First-principles data

formula & space group & system & method & remark & result & experiment \\
\hline
TaSiC$_2$ & #156 & N-for-C substitution (site 4 of 6), 1 of 18 replaced & DFT (PBE) & - & average DOS within approximately ±0.4 eV of the Fermi level 0.395 states/eV per atom & - \\
Na$_2$Re$_2$AsP & #99 & Te-for-P substitution, 1-in-4 doping, with +3% equibiaxial strain parallel to (001) & DFT (PBE) & - & average DOS within approximately ±0.4 eV of the Fermi level 0.470 states/eV per atom & - \\
FePtNi & P3m1 & - & DFT (PBE) & - & average DOS within approximately ±0.4 eV of the Fermi level 0.912 states/eV per atom; spin polarization near the Fermi level -54.79 %; largest single-site spin moment (m$_{max}$) 2.868 Bohr magnetons & - \\
Pb & #225 & - & DFT (PBE) & doubtful & average DOS within approximately ±0.4 eV of the Fermi level 0.510 states/eV per atom & - \\
Nb$_5$CN$_4$ & #87 & - & DFT (PBEsol) & - & average DOS within approximately ±0.4 eV of the Fermi level 0.400 states/eV per atom & - \\
Li$_2$AuP & #194 & Mg-for-Au substitution, doped with 12.5% magnesium & revPBE & - & average DOS within approximately ±0.4 eV of the Fermi level 0.105 states/eV per atom & - \\
TaMoS$_3$Te & #156 & Br-for-S substitution (site 3 of 3), 1 of 12 replaced & r2SCAN+rVV10 & - & average DOS within approximately ±0.4 eV of the Fermi level 0.259 states/eV per atom & - \\
Hf$_3$Nb$_2$Al$_3$ & #193 & Sc-for-Nb substitution, doped with 25% scandium & rev-vdW-DF2 & - & average DOS within approximately ±0.4 eV of the Fermi level 0.828 states/eV per atom & - \\
Ti2InN & P63/mmc & Zn substituting for In, 25% Zn & DFT (PBEsol) & - & average DOS within approximately ±0.4 eV of the Fermi level 0.489 states/eV per atom & - \\
WRe$_3$B$_8$ & #8 & neutral B vacancy defect (site 4 of 4), 24-atom supercell & DFT (PBEsol) & - & average DOS within approximately ±0.4 eV of the Fermi level 0.325 states/eV per atom & - \\
wüstite (FeO) & - & - & revTPSS & - & average DOS within approximately ±0.4 eV of the Fermi level 0.692 states/eV per atom; spin polarization near the Fermi level -96.61 %; largest single-site spin moment (m$_{max}$) 3.622 Bohr magnetons & ordered moment = 4.03 μB (for Fe, for the composition Fe₀.₉₉O, at 8 K, by neutron diffraction, on a powder) \\
MoIr & R-3m & - & r2SCAN+SOC & - & average DOS within approximately ±0.4 eV of the Fermi level 0.772 states/eV per atom & - \\
Ta$_2$W$_2$Se$_7$Te & #1 & - & DFT-LDA & - & average DOS within approximately ±0.4 eV of the Fermi level 0.487 states/eV per atom & - \\
HfSnS$_2$Se$_2$ & #10 & neutral S vacancy defect, +0.5% biaxial strain in the (100) plane, 24-atom supercell & DFT-LDA & - & average DOS within approximately ±0.4 eV of the Fermi level 0.176 states/eV per atom & - \\
Zr$_3$CN$_2$ & #139 & O-for-N substitution, doped with 10% oxygen & DFT (r2SCAN) & - & average DOS within approximately ±0.4 eV of the Fermi level 0.243 states/eV per atom & - \\
Pd & Fm-3m & Pt substituting for Pd, 1 in 27 & DFT (r2SCAN) & doubtful & average DOS within approximately ±0.4 eV of the Fermi level 1.505 states/eV per atom & - \\